HSE06 run on SrMgSn (Pnma), (001) face, 17.5 Å thick layer finished: computed minimum vertical band gap = 0.337 eV
HISS run on Sn3Se3S (P21/m) (remark: doubtful: the gap is so narrow that the bands may be crossed or inverted) finished: computed minimum vertical band gap = 0.384 eV
HSE06 run on SrPtTeO6 (P312) finished: computed minimum vertical band gap = 4.233 eV
HISS run on ZrSnO4 (C2/c), (001) face, 7.6 Å thick layer finished: computed minimum vertical band gap = 5.007 eV
r²SCAN run on Li3CuCl4 (R3m), (11-20) face, 3.8 Å thick layer finished: computed minimum vertical band gap = 3.909 eV
HSE06 run on ScInN2 (Pmma), (010) face, 8.1 Å thick layer finished: computed minimum vertical band gap = 0.749 eV
HISS run on In5P2As3 (C2), (100) surface, 14.2 Å film finished: computed minimum vertical band gap = 1.531 eV; vs experiment: In5P2As3 (alloy, F-43m): band gap 0.79 eV (film, 77 K, photoluminescence)
HSE06 run on In3Al2Sb5 (Imm2) finished: computed minimum vertical band gap = 1.008 eV